Computed values

When C24H20Si (space group P-421c) (-1% biaxial strain in the (110) plane) is calculated with rVV10, the volume is 9.4 Å³ per atom. When unstrained C24H20Si (P-421c) is measured, the volume is 10.29 Å³/atom (293 K, diffraction).
When ordered Sn0.5Si0.5As (space group I-42d) is calculated with SCAN, the volume is 24.2 Å³ per atom.
We ran LDA on Ni3Pt5Si4 (space group I-42m) (I-42m order with 75% unlike pairs) and found that its volume is 13.9 Å³ per atom.
When Zr2PdSi2 (space group Immm) (at 6 GPa) is calculated with r²SCAN, the volume is 16.4 Å³ per atom.